Computed values

Task: estimate the AM05 result for Sr2Ni4Mg3Zn3 in P2/m.
Answer: formation energy -0.1 eV/atom

Q: What does sX-LDA give for LiVRhTl in F-43m (on the lattice of LiTaRhTl)?
A: The calculated band gap is 0.6 eV.

Q: What does SevenNet-l3i5 (machine-learned potential) give for MgLa<sub>3</sub>Ce<sub>3</sub>Sn intermetallic in P-4m2, no. 115 ((110) plane strained biaxially by +2%)?
A: The energy relative to the unstrained cell is 3.846 meV/atom and the mean in-plane stress, positive in tension is 0.994 GPa.

Q: What does hybrid DFT (HSE06) give for chalcopyrite CuBSe2 in I-42d (-3% biaxial strain in the (001) plane)?
A: The strain normal to the (001) plane is 3.160 %.

Task: estimate the optPBE-vdW result for Ir<sub>3</sub>Sn<sub>4</sub> intermetallic in R-3m, no. 166.
Answer: density of states within about 0.2 eV of the Fermi level 0.447 states/eV per atom

Task: estimate the SevenNet-0 (machine-learned potential) result for UCo<sub>2</sub>Ni<sub>2</sub>In intermetallic in P-4m2, no. 115.
Answer: bulk modulus 157 GPa

Task: estimate the DFT (LDA) result for tetragonal zircon BiVO4 in I41/amd (+1.5% uniaxial strain along [001]).
Answer: energy relative to the unstrained cell 2.185 meV/atom and uniaxial stress, positive in tension 3.436 GPa

Task: estimate the DFT-PBEsol result for BaSrGa<sub>6</sub>AlIn in Imm2, no. 44 ((010) plane strained biaxially by -1%) (remark: doubtful).
Answer: density of states within about 0.4 eV of the Fermi level 0.307 states/eV per atom and energy relative to the unstrained cell 1.090 meV/atom

Task: estimate the r2SCAN-L result for Ti<sub>3</sub>Rh<sub>2</sub>In<sub>3</sub> intermetallic in P-62m, no. 189.
Answer: volume 18 Å³/atom

Task: estimate the DFT-PBEsol result for scandium silicide (Sc<sub>8</sub>Si) in I4/mmm, no. 139.
Answer: bulk modulus 64 GPa

Q: What does DFT (r2SCAN) give for Bi<sub>2</sub>AlS<sub>4</sub>Cl in C2/m, no. 12 (at 1.5 gigapascals)?
A: The mean electron effective mass is 0.35 m_e.

Q: What does DFT (r2SCAN) give for hafnium titanium niobium nitride (Hf<sub>4</sub>TiNbN<sub>6</sub>) in P3m1, no. 156 (shear strain of +1.8% between the [0001] and [1-100] directions)?
A: The mean distance to the nearest neighbour is 2.198 Å, the shortest distance from Nb to its first shell of neighbours is 2.237 Å and the longest distance from Nb to its first shell of neighbours is 2.273 Å.

Q: What does r2SCAN+rVV10 give for Mo<sub>3</sub>Se<sub>2</sub>S<sub>2</sub>Te<sub>2</sub> in Cm, no. 8 (at 3 gigapascals)?
A: The longest distance from S to its first shell of neighbours is 2.418 Å and the change in volume is -5.837 %.

Task: estimate the WC result for BaLaPt intermetallic in P4/nmm, no. 129 (keeping the BaCaPt lattice).
Answer: calculated band gap 0.0 eV

Q: What does PET-OMAD-S (machine-learned potential) give for MgCu2PbSe4 in I-4?
A: The elastic constant C44 is 24.13 GPa, the Poisson's ratio (Hill average) is 0.368, the longitudinal speed of sound in a polycrystal is 3.616 km/s, the transverse speed of sound in a polycrystal is 1.651 km/s and the elastic Debye temperature is 191.3 K.

Task: estimate the DFT-PBEsol result for Ti<sub>5</sub>Ir intermetallic in P4/mmm, no. 123.
Answer: density of states within about 0.2 eV of the Fermi level 1.259 states/eV per atom, shear modulus (Hill average) 62.50 GPa, Young's modulus (Hill average) 163.6 GPa, energy relative to the C2/m structure 37.48 meV/atom, Poisson's ratio (Hill average) 0.309 and longitudinal speed of sound in a polycrystal 5.476 km/s

When Cu2ZnGeS4 (Pmn21) is measured, the band gap is 2.1 eV (orthorhombic).
Task: estimate the hybrid DFT (HSE06) result for wurtzite-stannite Cu2ZnGeS4 in Pmn21.
Answer: calculated band gap 1.9 eV

Task: estimate the EV93 result for Mg<sub>2</sub>AgO<sub>6</sub>Br in R3, no. 146.
Answer: density of states within about 0.2 eV of the Fermi level 0.923 states/eV per atom

Task: estimate the DFT-PBEsol result for Cu2InAlO4 in P2/m (+1% biaxial strain in the (100) plane).
Answer: energy relative to the unstrained cell 1.461 meV/atom and mean in-plane stress, positive in tension 2.160 GPa

Q: What does vdW-DF3-opt1 give for vanadium arsenide (VAs<sub>2</sub>) in I4/mmm, no. 139?
A: The elastic Debye temperature is 330.0 K.

Q: What does rev-vdW-DF2 give for BiNS<sub>2</sub>F<sub>6</sub> in Cmmm, no. 65 (shear strain of +2.25% between the [100] and [010] directions) (remark: doubtful)?
A: The hole mass (harmonic mean over directions) is 2.036 m_e.

Q: What does GW (G0W0@r2SCAN) give for yttrium niobium oxide (Y<sub>3</sub>NbO<sub>7</sub>) in Cmcm, no. 63 ((001) plane strained biaxially by +2.4%)?
A: The calculated smallest direct gap is 4.967 eV.

Task: estimate the r2SCAN0 result for Al<sub>7</sub>P<sub>5</sub>As<sub>2</sub> in R3m, no. 160.
Answer: calculated smallest direct gap 3.898 eV

Q: What does DFT (r2SCAN) give for Ca2VInAl2S8 in P-42m?
A: The volume is 23 Å³/atom.

Q: What does DFT-PBEsol give for TaTiPt<sub>2</sub> intermetallic in P4/mmm, no. 123 (keeping the TaTiRu<sub>2</sub> lattice)?
A: The density of states within about 0.2 eV of the Fermi level is 1.248 states/eV per atom and the mean Fermi velocity is 4.272 10⁵ m/s.

Q: What does DFT (r2SCAN) give for Ni7Co in R-3m (remark: doubtful: the cell is unstable against strain in DFT)?
A: The elastic constant C11 is 373.9 GPa, the elastic constant C12 is 167.5 GPa, the elastic constant C13 is 97.24 GPa, the elastic constant C33 is 446.2 GPa and the elastic constant C44 is 35.15 GPa.

Task: estimate the DFT-PBEsol result for Fe<sub>3</sub>CoNi<sub>12</sub> intermetallic in P4/mmm, no. 123.
Answer: transverse speed of sound in a polycrystal 3.510 km/s and elastic Debye temperature 531.3 K

Task: estimate the rVV10 result for C2Cl16Si6 in P-1 (remark: without LO-TO splitting).
Answer: highest zone-center phonon frequency 820 cm-1

Task: estimate the TM result for Os3O6Br5Cl in Fmm2 (+2% uniaxial strain along [100], other dimensions held).
Answer: density of states within about 0.4 eV of the Fermi level 0.693 states/eV per atom

Task: estimate the rev-vdW-DF2 result for Mg2Ga2Te2Se3 in P-3m1.
Answer: elastic constant C44 11.85 GPa and Poisson's ratio (Hill average) 0.298

Task: estimate the HSE06+D3(BJ) result for C<sub>11</sub>H<sub>15</sub>CuCl<sub>2</sub>N<sub>2</sub>O<sub>2</sub> in P1, no. 1.
Answer: calculated band gap 1.5 eV

In the lab, ZrPd3 (P63/mmc) shows a volume of 15.74 Å³/atom (diffraction).
Task: estimate the rev-vdW-DF2 result for ZrPd<sub>3</sub> intermetallic in Pm-3m, no. 221.
Answer: volume 16 Å³/atom